Calculated properties

compound & symmetry & case & theory & remark & result & expt. \\
\hline
rutile SnO₂ & - & biaxial ε∥ = +1.5%, (001) plane & HSE06@PBE & - & theoretical VBM–CBM gap 2.6 eV & unstrained SnO2 (rutile, P42/mnm): band gap 3.7 eV (0 K) \\
RuPdSi2 & P4/mmm & - & DFT-PBEsol & - & E_f -0.5 eV per atom & - \\
K2MgCl4 & I4/mmm & - & DFT-PBEsol & - & lowest zone-centre optic mode frequency (negative when imaginary) 55.38 cm⁻¹ & - \\
AlBP₂ & No. 115 & - & DFT-PBEsol & without LO-TO splitting & top zone-centre optical mode 666 cm⁻¹ & - \\
half-Heusler HfPtGe & - & - & GW (G0W0@PBE) & - & theoretical VBM–CBM gap 1.5 eV & - \\
zinc-blende CdS & F-43m & - & PET-MAD-S 1.6 (machine-learned potential) & - & lattice thermal conductivity (κxx + κyy + κzz)/3 at room temperature 15.25 W m-1 K-1; mean κ_lat of the monoisotopic crystal at room temperature 16.07 W m-1 K-1 & CdS (P63mc): thermal conductivity 0.2 W/(cm K) (300 K) \\
tetragonal TlInTe₂ & No. 140 & - & r2SCAN+rVV10 & doubtful: it includes the strain energy of another functional's geometry & E_f -0.5 eV per atom & - \\
altaite (PbTe) & - & - & DFT-PBE & - & K0 39 GPa & bulk modulus 41.3 GPa (cubic, from single-crystal elastic constants) \\
WTiCSi & No. 25 & - & revTPSS & - & theoretical VBM–CBM gap 0.0 eV & - \\
Pt & - & uniaxial [110] strain of +1.5% & MEAM (force field) & - & energy relative to the unstrained structure 1.853 meV per atom; stress along the uniaxial loading direction (positive for tension) 2.545 GPa & - \\
zinc blende AlP & No. 216 & - & DFT (LDA) & - & effective mass of electrons 0.31 m_0 & - \\
Al3PSb2 & I-4m2 & +3.38% shear strain between [001] and [100] & LAK & - & directionally averaged hole effective mass (harmonic mean) 0.255 m_0 & - \\
CaO & - & - & PBE0@PBE & - & theoretical VBM–CBM gap 6.4 eV & band gap 6.9 eV (rocksalt) \\
chalcopyrite-type LiPN₂ & - & uniaxial [100] strain of +2% & DFT-PBE & - & theoretical VBM–CBM gap 3.8 eV & - \\
zinc blende ZnS & - & shear strain of +6.75% between the [001] and [110] directions & DFT-PBEsol & - & average distance from each atom to its closest neighbor 2.301 angstrom; minimum distance from S to its nearest neighbors 2.301 angstrom; longest S–X distance (X = first-shell neighbor) 2.338 angstrom & - \\
TaMo3 & Cmmm & - & DFT-r2SCAN & - & volume per atom 16 Å³ per atom & - \\
ordered In₀.₂₅Ga₀.₇₅P & No. 115 & - & DFT (LDA) & - & volume per atom 21 Å³ per atom & - \\
AlB2-type NbB₂ & No. 191 & at 8 GPa & DFT-PBEsol & - & theoretical VBM–CBM gap 0.0 eV & NbB2 (AlB2 type, P6/mmm) at ambient pressure: band gap 0 eV (a metal, no gap) \\
AuLi & No. 194 & - & WC & doubtful & mean carrier speed at the Fermi energy 7.915 10⁵ m/s & - \\
PbTiO3 & P4mm & - & DFT (LDA) & doubtful & effective mass of electrons 0.78 m_0 & - \\
CuAl2-type Ta₂Ni & - & - & DFT-PBEsol & - & DOS within ~0.2 eV of EF 0.973 states/eV per atom; intraband plasma frequency ωp (isotropic average) 3.939 eV; ab-plane unscreened plasma frequency 3.701 eV; Drude plasma frequency for light polarized along c 4.376 eV; ρ0λ averaged over transport directions 10.13 10⁻¹⁶ Ω m²; in-plane ρλ product 11.31 10⁻¹⁶ Ω m² & - \\
MoIrCo₂ & No. 123 & - & DFT-PBEsol & without LO-TO splitting & top zone-centre optical mode 233 cm⁻¹ & - \\
B19 WIr & No. 51 & biaxial ε∥ = +1.5%, (001) plane & DFT-PBE & - & theoretical VBM–CBM gap 0.0 eV & - \\
Nb & - & at 10 GPa & DFT (LDA) & - & volume per atom 17 Å³ per atom & Nb (Im-3m) at ambient pressure: volume 18.07 Å³/atom (diffraction) \\